Computed values

GW (G0W0@PBE) gives B1 sodium fluoride a computed band-gap energy of 10.28 eV. Measurements on NaF (Fm-3m) find a band gap of 11.5 eV (approximate value). GW (G0W0@PBE) predicts that PbMg5S3Se3 (#8) has a computed band-gap energy of 3.24 eV. PBE gives Li6SnWS8 (P-42m) (on the lattice of Li6GeWS8) (remark: doubtful: the gap is so narrow that the bands may be crossed or inverted) a computed band-gap energy of 0.10 eV. GW (G0W0@PBE) gives BTO (BaTiO3) (#38) (+3% uniaxial strain along [010], other dimensions held) a computed band-gap energy of 4.25 eV. In the lab, unstrained BaTiO3 (perovskite, P4mm) shows a band gap of 3.3 eV (approximate). SCAN gives rock-salt indium arsenide (+1.6% biaxial strain in the (111) plane, other dimensions held) a computed band-gap energy of 0.00 eV. When unstrained InAs (F-43m) is measured, the band gap is 0.35 eV (bulk). r2SCAN predicts that a sheet of Bi3SbSe6 has a computed band-gap energy of 1.02 eV. PW91 predicts that Cs2BaZrS4 (#164) (at 1 GPa) has a computed band-gap energy of 0.00 eV. PBE gives Sc2GaN3 (#164) (on the lattice of Sc2InN3) a computed band-gap energy of 0.88 eV. PBE0@PBE predicts that GaPO4 (Pnma) has a computed band-gap energy of 6.54 eV. As measured, GaPO4 (P3121) has a band gap of 7.1 eV. HSE06@PBE predicts that C2SiN4 (Pm) has a computed band-gap energy of 4.08 eV. PBEsol predicts that Fe2Co2Ni (I4mm) (+3.6% shear strain between [110] and [001]) has a computed band-gap energy of 0.00 eV. revPBE predicts that hafnia (HfO2) (#29) has a computed band-gap energy of 4.39 eV. In experiments on HfO2 (phase not stated), the band gap is 5.68 eV. TPSS predicts that Cd3SeTe2 (P3m1) has a computed band-gap energy of 0.45 eV. HSE06@PBE predicts that K2Au4CdS4 (Ibam) (+1.5% biaxial strain in the (010) plane) has a computed band-gap energy of 2.76 eV. In the lab, unstrained K2Au4CdS4 (orthorhombic) shows a band gap of 2.79 eV. PBEsol predicts that BaAlSi (#187) (-1% biaxial strain in the (0001) plane) has a computed band-gap energy of 0.00 eV. r2SCAN gives TiTaGe2Si2 (#22) (-0.75% uniaxial strain along [100]) a computed band-gap energy of 0.00 eV. PBEsol predicts that CuGaAsBr (#24) (+2.25% shear strain between [100] and [010]) has a computed band-gap energy of 0.00 eV. HSE06@PBE gives GaAlN2 (P3m1) (-1.5% uniaxial strain along [1-100], other dimensions held) a computed band-gap energy of 4.26 eV. HSE06@PBE predicts that K2Hg3Te4 (#215) (at 1 GPa) has a computed band-gap energy of 0.68 eV. revPBE gives InBN2 (#156) (at 6 GPa) a computed band-gap energy of 0.88 eV. GLLB-SC gives HfZr2SiO8 (#82) (at 20 GPa) a computed band-gap energy of 7.42 eV. PBE0@PBE gives MgAg6Cl8 (Fm-3m) a computed band-gap energy of 3.41 eV. PBE gives HgZn2Se3 (#71) a computed band-gap energy of 0.00 eV. PBEsol gives a freestanding sheet of BiInSTe2 a computed band-gap energy of 0.56 eV. SCAN gives La4Zr3O12 (R-3) (+0.5% biaxial strain in the (0001) plane) a computed band-gap energy of 4.36 eV. RPBE predicts that CoRh (#123) has a computed band-gap energy of 0.00 eV. r2SCAN predicts that GeSi2O6 (#5) (on the lattice of SnSi2O6) has a computed band-gap energy of 5.24 eV. HSE06 predicts that SrCaRu2O6 (P4/mmm) (at 8 GPa) has a computed band-gap energy of 0.00 eV. RPBE gives Ti2Nb2VN5 (#107) a computed band-gap energy of 0.00 eV. GW (G0W0@PBE) predicts that PtS (P42/mmc) (+1% biaxial strain in the (100) plane) has a computed band-gap energy of 0.97 eV. Experimentally, unstrained PtS (P42/mmc) has an optical gap of 0.8 eV (298 K). PBE predicts that Ag2CuAl (#119) has a computed band-gap energy of 0.00 eV. HSE06 gives wurtzite Si0.5Ge0.5 (#186) (-2.25% uniaxial strain along [1-100]) (remark: doubtful: the step to a band edge, which was taken from another method's bands, may not hold here) a computed band-gap energy of 0.63 eV. Experiment gives Si0.5Ge0.5 (alloy, amorphous) an optical gap of 1.45 eV (film, hydrogenated a-Si,Ge:H, about 50 at.% Ge, glow discharge, Tauc plot).